Formula & Space group & Functional & R2SCAN gap without the coupling [eV] & experiment \\
\hline
Ag3Br8CdNa3 & R-3m & r2SCAN meta-GGA & 2.84 & - \\
Na2BeSnCl6 & R3 & r2SCAN meta-GGA & 4.38 & - \\
Tl3ZrSb3S8 & R-3m & r2SCAN meta-GGA & 0.64 & - \\
calcium orthostannate & Pbam & r2SCAN meta-GGA & 3.52 & band gap = 5.05 eV \\
Ag2Cl2CuF & Cmc21 & r2SCAN meta-GGA & 1.09 & - \\
Ag2GeHgSSe3 & Cm & r2SCAN meta-GGA & 0.32 & - \\
Cl6Fr2Se & Fm-3m & r2SCAN meta-GGA & 2.80 & - \\
Cs8HfMo6O24 & C2/m & r2SCAN meta-GGA & 4.49 & - \\
strontium magnesium tungstate & P21/c & r2SCAN meta-GGA & 3.47 & Sr2MgWO6 (I4/m): optical gap = 3.6 eV (at room temperature, from the onset of optical absorption) \\
Na2S4SrTh & P2/m & r2SCAN meta-GGA & 2.74 & - \\
AgCs2NbS4 & Fddd & r2SCAN meta-GGA & 2.17 & - \\
scheelite-type rubidium pertechnetate & I41/a & r2SCAN meta-GGA & 3.88 & - \\